With r2SCAN, we obtain for orthorhombic CdNa₂GeSe₂Te₂ (space group Fmm2, no. 42) a ΔH_f of -0.67 eV/atom.

Calculations on monoclinic SnCd₆S₃Se₄ (space group Cm, no. 8) ((001)-plane biaxial strain: -2%) with PET-OMAD-S (machine-learned potential) yield a strain energy of 5.987 meV per atom and a mean in-plane normal stress in the tension-positive convention of -2.282 GPa.

With PBEsol, we obtain for cubic potassium zinc fluoride ((110)-plane biaxial strain: -1.2%) a crystal density of 4.065 g/cc, an average distance from each atom to its closest neighbor of 2.180 Å, a shortest K–neighbor distance in the first coordination shell of 2.835 Å, a d_max from K to its first coordination shell of 2.901 Å and a lattice strain perpendicular to the (110) planes of 1.095 %. Measurements on unstrained KZnF3 (perovskite, Pm-3m) find a density of 4.02 g/cm³.

Calculations on trigonal plutonium(III) oxysulfide (space group P-3m1, no. 164) (+2.4% uniaxial strain parallel to [0001]) with PBEsol yield a total magnetic moment per atom of 2.00 μB per atom.

With EV93, we obtain for trigonal Ti₅Se₆Te₄ (space group P-3m1, no. 164) a density of states within about 0.4 eV of the Fermi energy of 0.462 states/eV per atom.

With HSE06, we obtain for tetragonal tin monoxide (space group I4/m, no. 87) ((100)-plane biaxial strain: -2.4%) a computed E_g (direct) of 1.569 eV. In experiments on unstrained SnO (P4/nmm), the smallest direct gap is 2.27 eV.

With HSE06+D3, we obtain for monoclinic magnesium metagermanate (space group P2₁/m, no. 11) (-3% uniaxial strain parallel to [010]) a unit-cell parameter a of 5.542 Å, a unit cell dimension b of 2.885 Å, a c of 7.480 Å, a crystal density of 4.055 g/cc, an average distance from each atom to its closest neighbor of 1.777 Å and a shortest Ge–neighbor distance in the first coordination shell of 1.714 Å. As measured, unstrained MgGeO3 (ilmenite, R-3) has a density of 4.97 g/cm³.

With r2SCAN, we obtain for Cu5Pt3 (space group P4/mmm) a density of states within about 0.2 eV of the Fermi energy of 0.526 states/eV per atom.

With LDA, we obtain for A15 trimolybdenum silicide ((001)-plane biaxial strain: -1.5%) (remark: doubtful) a density of states within about 0.2 eV of the Fermi energy of 0.493 states/eV per atom.

Calculations on tetragonal HgCdSe₂ (space group P-4m2, no. 115) with Stillinger-Weber (force field) yield a V/N of 27.9 A^3/atom.

With SCAN+rVV10, we obtain for CaMnO3 (space group Pm-3m) (remark: not the ground state) a V/N of 10.4 A^3/atom.

With PBEsol, we obtain for orthorhombic Ti₄Nb₃Ge₄ (space group Immm, no. 71) a V/N of 16.4 A^3/atom.

With HSE06, we obtain for cubic Mg₆GeO₈ (space group Fm-3m, no. 225) ((001)-plane biaxial strain: -0.8%) an electron band mass of 0.37 m_0.

With HSE06, we obtain for SiGeS4 (space group P-3m1) a computed E_g (direct) of 1.841 eV.

Calculations on tetragonal CoFeCaC₂ (space group I-4m2, no. 119) with PBEsol yield a lowest optical phonon frequency at Γ (imaginary shown as negative) of 133.2 cm^-1.

Calculations on tetragonal Rh₂MnSb (space group I4/mmm, no. 139) with r2SCAN yield a computed E_gap of 0.00 eV.

With r2SCAN+rVV10, we obtain for ReCl6 (space group P-31m) a V/N of 23.6 A^3/atom.

Calculations on tetragonal Al₂FeB₂ (space group P4/mbm, no. 127) with PBEsol yield a total magnetic moment per atom of 0.02 μB per atom.

With r2SCAN, we obtain for YCuF6 (space group R-3m) a maximum local spin moment of 1.159 μB.

Calculations on CaNiF5 (space group Immm) with AK13 yield a total magnetic moment per atom of 0.00 μB per atom.

With rev-vdW-DF2, we obtain for orthorhombic SnCl₃Br (space group Pmn2₁, no. 31) (0.5 GPa) a harmonic average of the effective mass of holes over crystal directions of 1.766 m_0.

Calculations on triclinic CH₃N₃O₂Se (space group P-1, no. 2) with HISS yield a computed E_g (direct) of 5.892 eV.

With PBEsol+DMFT, we obtain for triclinic C₂₀H₁₂N₄NiS₈ (space group P-1, no. 2) a largest long-lived d-shell local moment in the paramagnetic state of 0.260 μB, a largest instantaneous d-shell moment m_inst of 1.015 μB and a quasiparticle mass enhancement of 1.156.

Calculations on ferroelectric lithium tantalate (space group R3c, no. 161) with GW (G₀W₀@PBEsol) yield a computed E_gap of 5.41 eV. In the lab, it shows a band gap of 4.8 eV (powder, UV-vis diffuse reflectance).

With HSE06, we obtain for BaLaZnNbO6 (space group P1) a computed E_gap of 4.87 eV.

With PBEsol, we obtain for orthorhombic PbHg₂Te₃ (space group Cmc2₁, no. 36) a V/N of 37.9 A^3/atom.

Calculations on trigonal SnAl₂MgO₆ (space group P-3m1, no. 164) (3 GPa) with PBEsol+D3 yield a computed E_gap of 0.00 eV.

With PBEsol, we obtain for triclinic SnSr₂Ba₂S₅ (space group P1, no. 1) (ordering with P1 symmetry, 50% of pairs unlike) (remark: doubtful: the cells may differ in a second way, such as a distortion that only some of them made, so their differences needn't come from the stated change) an energy relative to the Cm ordering of -8.891 meV per atom.

Calculations on Na4Y2ScInS8 (space group C2/m) (+3% biaxial strain in the (100) plane) with rVV10 yield a computed E_gap of 1.07 eV.

Calculations on Ca2Ir4ZnGa3 (space group P-4m2) with r2SCAN yield a ΔH_f of -0.58 eV/atom.

With PET-OMat-S (machine-learned potential), we obtain for tetragonal Cu₆IrNi (space group P4/mmm, no. 123) ((001)-plane biaxial strain: -1%) a V/N of 12.0 A^3/atom.

Calculations on vacancy-ordered double perovskite rubidium hexabromopalladate (space group Fm-3m, no. 225) with BEEF-vdW yield a computed E_gap of 0.60 eV.